Computed values

Formula  Symmetry  Method  Average volume per atom [Å³ per atom]  lab value
Ti-Ta-Pd compound Ti9Ta3Pd16  No. 123  r2SCAN  15.7  -
Sr5Si2N6  No. 12  r2SCAN  16.8  -
MgAl2O4 (magnesium aluminium oxide)  No. 63  r2SCAN  8.5  MgAl2O4 (Fd-3m): volume = 9.87 Å³/atom (diffraction)
BaSrC3 (barium strontium carbide)  No. 8  r2SCAN+rVV10  18.8  -
Cd2GeI4Cl2  P-3m1  r2SCAN+rVV10  31.9  -
La7PmBi7IO32  No. 3  r2SCAN  14.8  -
3R-moly disulfide  No. 160  HSE06+D3  16.6  volume = 17.73 Å³/atom (diffraction)
Pd-Al compound PdAl3  No. 194  PBEsol  16.0  -
Sc25Te36 (scandium telluride)  No. 12  r2SCAN+rVV10  29.3  -
LiScTi2N4 (lithium scandium titanium nitride)  No. 37  HSE06  9.7  -
In6W4Se17  P3  vdW-DF3-opt2  25.0  -
ZrNiSn (zirconium nickel stannide)  No. 189  r2SCAN  17.8  ZrNiSn (F-43m): volume = 19.04 Å³/atom (diffraction)
BaAu2Sb2 (barium gold antimonide)  No. 11  r2SCAN+rVV10  26.3  -
PmCo2Si2 (promethium cobalt silicide)  No. 139  r2SCAN  15.2  -
Zr-Cu-Zn compound ZrCu2Zn3  No. 191  r2SCAN  14.5  -
Fe6Ge2N  No. 139  r2SCAN  11.6  -